vdW-DF-C09 gives La₂RuScO₆ (P4/mmm, tetragonal) (remark: doubtful) a largest spin moment on one atom of 0.000 μB.
DFT (LDA) predicts that In2GaP3 (Imm2) (on the lattice of In2GaAs3) has a shear modulus (Hill average) of 36.28 GPa, a Young's modulus (Hill average) of 85.50 GPa, a Poisson's ratio (Hill average) of 0.178, a longitudinal speed of sound in a polycrystal of 4.674 km/s and a transverse speed of sound in a polycrystal of 2.924 km/s.
PET-OMat-S+D3(BJ) (machine-learned potential) gives Y2ScGaN4 (R3m) (remark: without LO-TO splitting) a top optical phonon of 612 cm⁻¹.
r2SCAN+SOC gives B20 PtAl (P213) a density of states within about 0.2 eV of the Fermi level of 0.155 states/eV per atom.
DFT (PBE) gives CaAgOF (P4/nmm, tetragonal) a density of 5.238 g/cm³, a mean distance to the nearest neighbour of 2.424 Å, a lattice constant a of 3.731 Å, a lattice constant c of 8.333 Å and a mean distance from the Ca site to its 4 nearest neighbours of 2.315 Å.
DFT (PBE) gives ordered Ba₀.₅Sr₀.₅HfO₃ (P4/mmm, tetragonal) (+2% biaxial strain in the (001) plane) a lattice constant a of 4.268 Å, a lattice constant c of 8.297 Å, a density of 7.446 g/cm³, a mean distance to the nearest neighbour of 2.274 Å, a shortest distance from O to its first shell of neighbours of 2.050 Å and a longest distance from O to its first shell of neighbours of 2.134 Å.
DFT (LDA) predicts that C14 TiZn₂ (P6₃/mmc, hexagonal) has a volume of 14 Å³ per atom. As measured, TiZn2 (P63/mmc) has a volume of 15.19 Å³/atom (diffraction).
MACE-MPA-0 (machine-learned potential) gives Mg5S3Se2 (R3m) an energy of formation of -1.3 eV per atom.
PET-MAD-S 1.6 (machine-learned potential) predicts that Ge3Sn2Te5 (C2/m) has a volume of 29 Å³ per atom.
optB88-vdW predicts that B1 HfC (+1% biaxial strain in the (110) plane) has a volume of 13 Å³ per atom.
PET-MAD-S 1.6 (machine-learned potential) gives B1 AgF (+1.2% uniaxial strain along [001]) a lowest optical phonon at the zone centre (negative if imaginary) of 182.6 cm⁻¹.
DFT (r2SCAN) gives YInAlGaO₆ (R3, rhombohedral) (+1% biaxial strain in the (0001) plane) (remark: doubtful) a hole mass (harmonic mean over directions) of 2.071 m_e.
DFT (LDA) predicts that ordered InP₀.₅Sb₀.₅ (P-4m2, tetragonal) has an elastic constant C44 of 33.02 GPa.
DFT (r2SCAN) gives Mo₂CSi (R-3m, rhombohedral) a lattice constant a of 3.023 Å, a lattice constant c of 19.52 Å, a density of 7.482 g/cm³ and a mean distance to the nearest neighbour of 2.257 Å.
PBE+D3 gives LiAgCl2 (R-3m) a mean electron mass of 0.38 electron masses.
DFT (PBEsol) gives MnNiAg₂ (P4/mmm, tetragonal) (on the lattice of MnNiZn2) a net moment of 0.8 μB per atom.
DFT (LDA) predicts that SrC2-II (C2/c) (-2% uniaxial strain along [001]) has a volume of 18 Å³ per atom. Measurements on unstrained SrC2 (C2/c) find a volume of 19.25 Å³/atom (diffraction).
DFT (PBE) gives CsTlTiF₆ (P3m1, trigonal) (-2% uniaxial strain along [11-20]) a calculated band gap of 4.0 eV.
MACE-MPA-0 (machine-learned potential) gives Hf₃NbN₄ (P4/mmm, tetragonal) a shear modulus (Hill average) of 120.3 GPa, a Young's modulus (Hill average) of 316.4 GPa, an elastic constant C11 of 449.1 GPa, an elastic constant C12 of 247.6 GPa, an elastic constant C13 of 165.3 GPa and an elastic constant C33 of 518.9 GPa.
DFT (PBE) gives a freestanding sheet of IrRuCl₆ (-1% uniaxial strain along a shortest lattice vector) a net moment of 0.1 μB per atom.
rVV10 predicts that SnGeO2 (P4/nmm) (+0.75% biaxial strain in the (001) plane) has a lattice constant a of 3.805 Å, a lattice constant c of 9.380 Å, a density of 5.462 g/cm³, a mean distance to the nearest neighbour of 2.195 Å, a shortest distance from Sn to its first shell of neighbours of 2.248 Å and a longest distance from Sn to its first shell of neighbours of 2.248 Å.
rev-vdW-DF2 predicts that Cd₂ZnO₃ (C2/m, monoclinic) has a density of states within about 0.4 eV of the Fermi level of 0.176 states/eV per atom.
r2SCAN+rVV10 predicts that NbOI₂ (C2, monoclinic) (-1% uniaxial strain along [001]) has a volume of 27 Å³ per atom.
HSE06@PBE predicts that ordered Ge₀.₂₅Si₀.₇₅C (P3m1, trigonal) (-0.75% uniaxial strain along [0001]) has a calculated smallest direct gap of 4.342 eV.
DFT (r2SCAN) predicts that CaPbHf₂O₆ (P4/mmm, tetragonal) has a shear modulus (Hill average) of 91.22 GPa, a Young's modulus (Hill average) of 233.5 GPa, an elastic constant C11 of 363.1 GPa, an elastic constant C12 of 84.07 GPa and an elastic constant C13 of 84.03 GPa.
rSCAN gives Fe₂Co₃Pt₃ (P-4m2, tetragonal) a density of states within about 0.2 eV of the Fermi level of 0.621 states/eV per atom, a spin polarisation near the Fermi level of -57.31 % and a largest spin moment on one atom of 3.263 μB.
rSCAN predicts that TiCoNi₂Ge₄ (Pm, monoclinic) (remark: doubtful: it includes the strain energy of another functional's geometry) has an energy of formation of -0.2 eV per atom.
DFT (PBE) predicts that NaMnO₂ (P-1, triclinic) (-3% biaxial strain in the (001) plane, other dimensions held) has a largest spin moment on one atom of 3.728 μB. Measurements on unstrained NaMnO2 (P-1) find an ordered moment of 2.92 μB (for Mn, neutron powder diffraction).
DFT (r2SCAN) gives ordered Sn₀.₅Si₁.₅GeC (Pm, monoclinic) a lattice constant a of 5.099 Å, a lattice constant b of 3.594 Å, a lattice constant c of 7.249 Å, a density of 4.654 g/cm³, a mean distance to the nearest neighbour of 2.044 Å and a β of the conventional cell of 90.75 °.
hybrid DFT (HSE06) predicts that CsCl-type CsH (Pm-3m) has a calculated smallest direct gap of 3.711 eV. Measurements on CsH (Fm-3m) find a band gap of 4.4 eV (at zero pressure).
DFT (LDA) predicts that IrAg (Cmmm, orthorhombic) (on the lattice of IrCu) has a density of states within about 0.2 eV of the Fermi level of 0.953 states/eV per atom and a mean Fermi velocity of 4.546 10⁵ m/s.
DFT (PBEsol) gives LaAlSc₂O₆ (P-3m1, trigonal) a volume of 13 Å³ per atom.